First-principles data

Q: What does r²SCAN+D3(BJ) give for CsK2YNb2O8 in P-3m1?
A: The volume is 18.1 Å^3/atom.

As measured, C (R-3m) at ambient pressure has a volume of 8.74 Å³/atom (diffraction).
Q: What does LDA give for 3R graphite (C) (4.5 GPa)?
A: The volume is 7.6 Å^3/atom.

In experiments on Ag (P63/mmc), the volume is 18.04 Å³/atom (diffraction).
Q: What does EAM (force field) give for 4H-Ag in P63/mmc?
A: The volume is 17.1 Å^3/atom.

Task: estimate the PET-OMAD-S (machine-learned potential) result for CdY4Zn2Al in R-3m.
Answer: volume 23.0 Å^3/atom

Q: What does optB86b-vdW give for Ag3SO4F in P-43m?
A: The volume is 13.8 Å^3/atom.

Q: What does r2SCAN give for WTi3 in Immm?
A: The volume is 16.7 Å^3/atom.

Q: What does PET-MAD-S 1.6+D3(BJ) (machine-learned potential) give for LiH4WNS4 in I-4?
A: The volume is 16.8 Å^3/atom.

Task: estimate the MACE-MPA-0 (machine-learned potential) result for Ba2MgCu in R3m.
Answer: volume 41.7 Å^3/atom

Q: What does PET-OMat-S (machine-learned potential) give for AlGaZn3 in P63mc?
A: The volume is 16.2 Å^3/atom.

Q: What does r2SCAN give for Al2B4As5P in Cm?
A: The volume is 16.2 Å^3/atom.

Q: What does PBEsol give for BaGe2Si2 in P-3m1?
A: The volume is 23.6 Å^3/atom.

Task: estimate the HSE06 result for VW in Pm-3m.
Answer: volume 14.3 Å^3/atom